Benchmark for Pb6LaO7Cl (C2/m)

### Volume
| source | value | notes |
|---|---|---|
| r2SCAN+rVV10 | 20.47 Å³/atom | calculated |
| experiment | 20.70 Å³/atom | 293 K, diffraction |